[GW (G0W0 from PBEsol)] pseudowollastonite-type SrSiO3, (001) biaxial strain, ε = +3.6%: calculated band gap = 6.84 eV
[DFT-HSE06] ordered Cd0.5Hg0.25Mg0.25Se in Pmm2, constrained to the Cd2HgMgS4 lattice: calculated band gap = 1.70 eV
[DFT-PBEsol] InBiO4 in Cmmm, (001) biaxial strain, ε = +1.5%: calculated band gap = 0.00 eV
[HISS+SOC] Nb4GeSiN2 in P-6m2: calculated band gap = 0.00 eV
[GW (G0W0 from r2SCAN)] BeCd3S2Se2 in R3m, (10-10) biaxial strain, ε = -0.5%: calculated band gap = 1.96 eV
[rev-vdW-DF2] Al4PAs2Sb in Pmm2: calculated band gap = 0.72 eV
[DFT (LDA)] NaRhTe2 in P-3m1: calculated band gap = 0.15 eV
[HSE06+D3(BJ)] HfMo3S5Te3 in P3m1: calculated band gap = 0.00 eV
[mBJ] TlAuI2 in C2/m, ε_[001] = +1%, uniaxial: calculated band gap = 2.53 eV
[B3LYP] defect chalcopyrite MnGa2Se4, (001) biaxial strain, ε = -3.6% (remark: doubtful: the step to a band edge, which was taken from another method's bands, may not hold here): calculated band gap = 2.42 eV; vs lab value: unstrained MnGa2Se4 (I-4): band gap = 2.5 eV (single crystal, 298 K, optical absorption edge)
[mTASK] HfZr2S6 in R-3: calculated band gap = 1.87 eV
[DFT-HSE06] Mo2Ni in I4/mcm, constrained to the Ta2Ni lattice: calculated band gap = 0.00 eV
[HISS+SOC] La2Ni2Sn in Immm: calculated band gap = 0.00 eV
[DFT-HSE06] CdHg2BeTe4 in I-4: calculated band gap = 1.20 eV
[GW (G0W0 from HSE06)] stannite Cu2ZnSiTe4 in I-42m, at 6 GPa: calculated band gap = 1.26 eV; vs lab value: Cu2ZnSiTe4 (stannite, I-42m) at ambient pressure: band gap = 1.47 eV (300 K, direct)
[DFT (LDA)] ordered Sn0.125Si0.875 in P-4m2, constrained to the GeSi7 lattice (remark: doubtful: the gap is so narrow that the bands may be crossed or inverted): calculated band gap = 0.06 eV
[HSE12] Mg4CuGa in I422: calculated band gap = 0.00 eV
[evGW0@r2SCAN] ordered Pb2CdS1.5Se1.5 in C2/m, ε_[010] = +2.25%, uniaxial: calculated band gap = 0.92 eV
[HSE12s] SrCu2O3 in Pmmn, ε_[001] = -0.5%, uniaxial: calculated band gap = 0.00 eV
[DFT-HSE06] TaCu3 in Pm-3m: calculated band gap = 0.00 eV
[DFT (LDA)] LaScPt2Ge2 in P-3m1: calculated band gap = 0.00 eV
[DFT-r2SCAN] ordered Sn0.25Si0.25Ge0.5 in R3m, (0001) biaxial strain, ε = +1.5%: calculated band gap = 0.00 eV
[HSE12+SOC] Mg3Zr2Ru in P4/mmm: calculated band gap = 0.00 eV
[optB88-vdW] Zn in C2/m: calculated band gap = 0.00 eV; vs lab value: Zn (P63/mmc): band gap = 0 eV (a metal, no gap)